Simulation summary

Task: estimate the r²SCAN+SOC result for CaInPb (space group P6₃/mmc) (2 GPa).
Answer: calculated E_gap 0.00 eV

Task: estimate the rVV10 result for Pt5PbP (space group P4/mmm) (+2.4% biaxial strain in the (110) plane).
Answer: calculated E_gap 0.00 eV

Measurements on unstrained RuAl2 (Fddd) find a band gap of 0.3 eV (polycrystal, 95% dense, Arrhenius fit of resistivity above 500 K).
Q: What does DFT (LDA) give for RuAl₂ (space group I4/mmm) (+1.5% biaxial strain parallel to (100))?
A: The calculated E_gap is 0.00 eV.

Task: estimate the hybrid DFT (HSE06) result for PtGe₂SSe₂ (space group P3m1).
Answer: calculated E_gap 0.00 eV

Q: What does DFT (r2SCAN) give for γ''-NbNi₃ (space group I4/mmm) (-1.5% biaxial strain parallel to (001))?
A: The calculated E_gap is 0.00 eV.

Q: What does hybrid DFT (HSE06) give for Sr₂PtO₄ (space group Cmmm)?
A: The calculated E_gap is 2.56 eV.

Task: estimate the PBE0 result for C₇H₆N₄Te (space group P1̄).
Answer: calculated E_gap 3.01 eV

Task: estimate the HSEsol result for Pb₂SnSi₃C₆ (space group P1).
Answer: calculated E_gap 0.00 eV

Task: estimate the hybrid DFT (HSE06) result for In₃AlNP₃ (space group Amm2) (in the Ga₃AlNP₃ lattice).
Answer: calculated E_gap 0.42 eV

Experimentally, unstrained In2Te3 (α, F-43m) has a band gap of 1.1 eV (298 K).
Task: estimate the OFR2 result for Bi2Te3-type indium sesquitelluride ([112̄0] axis strained uniaxially by +2.25%).
Answer: calculated E_gap 0.00 eV

Q: What does BEEF-vdW give for BaSr₄Mg (space group Amm2)?
A: The calculated E_gap is 0.00 eV.

Q: What does vdW-DF3-opt2 give for La₃CuTiS₇ (space group P6₃)?
A: The calculated E_gap is 1.65 eV.